Simulation summary

Al2NP in #187; hybrid DFT (HSE06); calculated direct gap E_g,dir 1.517 eV
VTaCSi in R3m, at 10 GPa; DFT (r2SCAN); DOS near E_F (about ±0.2 eV) 0.886 states/eV per atom; average v_F 3.481 10⁵ m/s
HoCo9Si2 in I41/amd; DFT-PBE; ΔH_f -0.3 eV atom⁻¹
Ni3Cd2Ga in #123; DFT-PBE; lowest q = 0 optical phonon frequency ν_opt (minus sign if imaginary) 82.92 cm⁻¹
monoclinic ZnWO4, uniaxial [010] strain of +2%; PBE0@PBE; calculated direct gap E_g,dir 5.319 eV
L10 NiFe in P4/mmm, -0.75% uniaxial strain along [001]; DFT (LDA); net spin moment 1.6 μB per atom [expt.: unstrained Fe0.5Ni0.5 (alloy, Fm-3m): saturation moment per atom 1.65 μB (magnetisation)]
SrCo9P5 in #194; DFT-PBE; volume 13 Å³ per atom
FePt3Pd2 in #47; DFT-PBEsol; calculated energy gap 0.0 eV
NiTi2 in #225; DFT-PBEsol; volume 16 Å³ per atom [expt.: NiTi2 (Fd-3m): volume 15.11 Å³/atom (diffraction)]
Tl2Ge2Cl3Br3 in #115, external pressure of 1.5 GPa; PW91 (remark: doubtful: so small a gap may close between the k-points); calculated energy gap 0.0 eV
Sn5Ge3 in #8; DFT (r2SCAN); volume 30 Å³ per atom
MgZn5S3Se3 in #156; revPBE; electron band mass 0.16 m_e
In4AlP5 in #160; PET-MAD-S 1.6 (machine-learned potential); lowest q = 0 optical phonon frequency ν_opt (minus sign if imaginary) 40.30 cm⁻¹
Pb5SnS4Se2 in #1, under biaxial strain of +1% in the (001) plane; PET-OMat-S (machine-learned potential); volume 28 Å³ per atom
hydrophilite (CaCl2), under biaxial strain of -1% in the (100) plane; DFT-PBEsol; E(ε) − E(0) 1.030 meV/atom; mean in-plane stress (negative in compression) -0.356 GPa
WPb2 in #180, under biaxial strain of +1% in the (0001) plane; DFT-PBEsol; strain component in the direction normal to (0001) -0.816 %